Calculated properties

crystal & symmetry & system & method & remark & result & measured \\
\hline
cubic BaTiO3 & Pm-3m & - & DFT-HSE06 & - & theoretical minimum direct band gap 3.232 eV & band gap 3.41 eV (thermal gap from high-temperature equilibrium conductivity (above 600 C), conductivity minimum vs PO2) \\
Bi3SbS3Te3 & R3m & -1% uniaxial strain along [1-100] & DFT (LDA) & - & hole conductivity effective mass (directional harmonic mean) 0.191 m_e; total energy per atom referenced to zero strain 0.541 meV atom⁻¹; uniaxial normal stress (compression negative) -0.622 GPa & - \\
orthorhombic tridymite (silica) & C222$_{1}$, orthorhombic & uniaxial [010] strain of +3% & revPBE+D3(BJ) & - & theoretical E$_{gap}$ 5.95 eV & unstrained SiO2 (phase not stated): band gap 9.0 eV (300 K) \\
trigonal W$_{3}$NbS$_{7}$Se & P3m1, trigonal & (0001) plane strained biaxially by +1% & optB88-vdW & doubtful & density of states within about 0.4 eV of the Fermi energy 0.194 states/eV per atom & - \\
orthorhombic ordered W$_{0.25}$Mo$_{0.75}$O$_{2}$ & Pmm2, orthorhombic & - & DFT (LDA) & - & hole conductivity effective mass (directional harmonic mean) 0.466 m_e & - \\
tetragonal Co$_{2}$Pt$_{3}$Si$_{10}$ & I4/mmm, tetragonal & - & DFT-r2SCAN & - & theoretical E$_{gap}$ 0.00 eV & - \\
hexagonal tungsten trisulfide (WS$_{3}$) & P6/mmm, hexagonal & 8 GPa & DFT-PBEsol & - & volume 24.9 Å3/atom & - \\
tetragonal RhNi$_{2}$Cu$_{2}$ & I4/mmm, tetragonal & - & PET-OMat-S (machine-learned potential) & - & elastic stiffness c44 103.2 GPa; Poisson's ratio ν$_{H}$ in the Hill approximation 0.341; speed of sound (longitudinal, polycrystalline) 5.254 km s⁻¹; polycrystalline transverse sound velocity 2.582 km s⁻¹; θ$_{D}$ from elastic constants 377.7 K & - \\
rhombohedral Mg$_{2}$Cu$_{3}$Au & R$\bar{3}$m, rhombohedral & - & SevenNet-0 (machine-learned potential) & - & lowest zone-center optical phonon frequency (negative if imaginary) 56.75 1/cm & - \\
hexagonal InBN$_{2}$ & P$\bar{6}$m2, hexagonal & - & rev-vdW-DF2 & - & volume 15.2 Å3/atom & - \\
hafnium disulfide (HfS$_{2}$) & - & 2D sheet & HSEsol & - & theoretical minimum direct band gap 2.934 eV & - \\
cubic ordered Ba$_{0.875}$Ca$_{0.125}$ZrO$_{3}$ & Pm$\bar{3}$m, cubic & - & MACE-MPA-0 (machine-learned potential) & without LO-TO splitting & highest Γ-point phonon frequency 764 1/cm & - \\
orthorhombic ordered Ga$_{0.75}$Al$_{0.25}$As & Pmm2, orthorhombic & (100) plane strained biaxially by +1% & DFT-PBEsol & - & lowest zone-center optical phonon frequency (negative if imaginary) 71.47 1/cm & - \\
antimony trisulfide (Sb$_{2}$S$_{3}$) & - & 2D sheet, uniaxial strain of -0.8% parallel to the shortest primitive vector & PBE+D4 & - & ionisation energy 5.71 eV & - \\
smithsonite (zinc carbonate) & R$\bar{3}$c, rhombohedral & - & MACE-MPA-0 (machine-learned potential) & without LO-TO splitting & highest Γ-point phonon frequency 1362 1/cm & highest zone-centre phonon 1408 cm⁻¹ (powder, Raman) \\
monoclinic Ba$_{3}$Pb$_{3}$Nb$_{4}$S$_{16}$ & C2/m, monoclinic & - & DFT-PBEsol & - & crystallographic density D$_{x}$ 4.501 g/cm3; mean nearest-neighbor separation 2.416 Å; lattice constant a 17.71 Å; lattice parameter b 6.811 Å; cell parameter along the c axis 12.33 Å; lattice angle β of the conventional cell 107.9 deg & - \\